Computed values

At the v2-sregTM level, a (110) slab of Ni3AgAl4 in P4/mmm (10.2 Å thick film) shows a density of states N(E) averaged over approximately EF ± 0.2 eV of 0.390 states/eV per atom.
At the BEEF-vdW level, a (10-10) slab of Sc2AuAl3 in P63/mmc (4.6 Å thick film) shows a density of states N(E) averaged over approximately EF ± 0.2 eV of 1.089 states/eV per atom.
According to GGA-PBEsol, a (10-10) film of ScCoGe (about 11 Å thick (on the ordered crystal's own axes), with Ti for the outermost Sc) has a density of states N(E) averaged over approximately EF ± 0.2 eV of 0.876 states/eV per atom, a degree of spin polarisation around EF of -4.08 % and a maximum site-projected spin moment of 0.849 μ_B.
According to r²SCAN, hexagonal Fe3Ge has a density of states N(E) averaged over approximately EF ± 0.2 eV of 0.522 states/eV per atom, a degree of spin polarisation around EF of -24.38 % and a maximum site-projected spin moment of 2.670 μ_B. In experiments on it, the ordered moment is 2 μB (hexagonal kagome, Mn3Sn type, for Fe).
At the optPBE-vdW level, a (100) slab of ZrPt2Si2 in P4/nmm (5.8 Å thick film) shows a density of states N(E) averaged over approximately EF ± 0.2 eV of 0.643 states/eV per atom.
According to r²SCAN, a (110) slab of FeZn2 in I4/mmm (3.6 Å thick film) has a density of states N(E) averaged over approximately EF ± 0.2 eV of 0.420 states/eV per atom and a maximum site-projected spin moment of 2.878 μ_B.
According to LDA, the (100) surface of HfFeGe in I4/mmm (7.5 Å film) has a density of states N(E) averaged over approximately EF ± 0.2 eV of 0.794 states/eV per atom, a degree of spin polarisation around EF of -18.13 % and a maximum site-projected spin moment of 1.813 μ_B.
At the r2SCAN+SOC level, a (10-10) slab of Y3IrPd2Al3 in P-62m (12.1 Å thick film) shows a density of states N(E) averaged over approximately EF ± 0.2 eV of 0.662 states/eV per atom.